At the GGA-PBE level, YSeI [Pmmn] shows an electron effective mass in the lightest direction of 0.73 m₀, an effective electron mass mn* in the direction of largest mass of 19.41 m₀, a m*_DOS,e of 2.72 m₀, a splitting between the lowest and next conduction bands at the conduction band minimum of 0.31 eV, a minimum energy separation to the next conduction band for states near the CBM of 0.00 eV and a hole effective mass in the lightest direction of 0.36 m₀.
At the HSE06, changed by as much as spin-orbit coupling changes PBE's level, BIBO (B₃BiO₆) (gap: HSE06, wavelength: 589, thickness: 500) shows a computed Eg^SOC of 4.87 eV. Experiment gives it a band gap of 4.55 eV (single crystal).